{"formula": "chalcopyrite BeSiAs2", "xc": "DD-RSH-CAM with spin-orbit coupling", "calculated energy band gap [eV]": 1.58}
{"formula": "PbInCl3", "sg": "R3c", "xc": "HSE06", "calculated energy band gap [eV]": 3.65}
{"formula": "chromium thiobromide", "sg": "Pmmn", "experimental value": "band gap = 1.5 eV (single crystal, direct, approximate value)", "xc": "r2SCAN", "calculated energy band gap [eV]": 0.98}
{"formula": "Cu4TiTe4", "sg": "I-42m", "xc": "DD-r2SCANH with spin-orbit coupling", "calculated energy band gap [eV]": 1.41}
{"formula": "CsGeF3", "sg": "R3m", "xc": "HSE06", "calculated energy band gap [eV]": 4.90}
{"formula": "Sr2PtGaGe2", "sg": "P-6m2", "xc": "r2SCAN+rVV10", "calculated energy band gap [eV]": 0.00}
{"formula": "Ni4Be2H", "sg": "P4/mmm", "xc": "PBEsol", "calculated energy band gap [eV]": 0.00}
{"formula": "Mg5Zn3Ta4O18", "sg": "P3", "xc": "HSE06", "calculated energy band gap [eV]": 5.40}
{"formula": "HgInAlS4", "sg": "I-4", "xc": "an optimally tuned hybrid with spin-orbit coupling", "calculated energy band gap [eV]": 3.05}
{"formula": "Bi2HgS4", "sg": "Fd-3m", "experimental value": "Bi2HgS4 (C2/m): band gap = 1.41 eV (powder, diffuse reflectance)", "xc": "HSE06", "calculated energy band gap [eV]": 0.61}
{"formula": "stannic iodide", "sg": "P-43m", "experimental value": "SnI4 (Pa-3): optical gap = 2.6 eV (film, UV-vis absorption)", "xc": "rev-vdW-DF2", "calculated energy band gap [eV]": 0.49}
{"formula": "YAl2AsSe6", "sg": "Pm", "xc": "r2SCAN+rVV10", "calculated energy band gap [eV]": 1.59}